{"compound": "orthorhombic Fe4Tm3Si4", "space_group": "Immm", "method": "GGA-PBE", "unit-cell parameter a [Å]": 4.034, "cell length b [Å]": 6.589, "c lattice constant [Å]": 13.13}
{"compound": "rhombohedral Ti4C3", "space_group": "R3m", "system": "+2% strain applied along the [0001] axis", "method": "GGA-PBEsol", "unit-cell parameter a [Å]": 3.054, "c lattice constant [Å]": 29.81, "mass density [g/cc]": 4.707, "mean NN distance [Å]": 2.084, "shortest C–X distance (X in the first shell) [Å]": 2.047, "longest center-to-vertex distance in the C coordination polyhedron [Å]": 2.224}
{"compound": "cubic Te", "space_group": "Pm-3m", "experimental value": "Te (P3121): density 6.1 g/cm³", "method": "DFT-LDA", "unit-cell parameter a [Å]": 3.137, "mass density [g/cc]": 6.864, "mean NN distance [Å]": 3.137}
{"compound": "tetragonal Ba8As4OH2", "space_group": "I4/mmm", "method": "GGA-PBEsol", "remark": "doubtful", "unit-cell parameter a [Å]": 5.011, "As-site bond distance averaged over the first neighbor shell [Å]": 3.582}
{"compound": "tetragonal Ga3Zr", "space_group": "I4/mmm", "experimental value": "a = 3.971, c = 8.729 Å (diffraction)", "method": "GGA-PBE", "unit-cell parameter a [Å]": 3.917, "c lattice constant [Å]": 9.182, "mass density [g/cc]": 7.080, "mean NN distance [Å]": 2.770}
{"compound": "orthorhombic GeSi5", "space_group": "Imm2", "system": "under 2 GPa", "method": "GGA-PBEsol", "unit-cell parameter a [Å]": 3.847, "cell length b [Å]": 11.54, "c lattice constant [Å]": 5.439, "mass density [g/cc]": 2.931, "mean NN distance [Å]": 2.345}
{"compound": "W2SeTe3", "space_group": "P3m1", "method": "PBE+D3(BJ)", "unit-cell parameter a [Å]": 3.442, "c lattice constant [Å]": 13.50, "mass density [g/cc]": 9.945, "mean NN distance [Å]": 2.665}
{"compound": "rock-salt ZnO", "space_group": "Fm-3m", "system": "+2% biaxial strain in the (111) plane", "experimental value": "unstrained ZnO (Fm-3m): a = 4.28 Å (powder, energy-dispersive synchrotron X-ray diffraction); unstrained ZnO (rock salt, Fm-3m): density 6.91 g/cm³", "method": "GGA-PBE", "unit-cell parameter a [Å]": 4.373, "mass density [g/cc]": 6.467, "mean NN distance [Å]": 2.187, "shortest O–X distance (X in the first shell) [Å]": 2.187, "longest center-to-vertex distance in the O coordination polyhedron [Å]": 2.187, "strain component in the direction normal to (111) [%]": -1.608}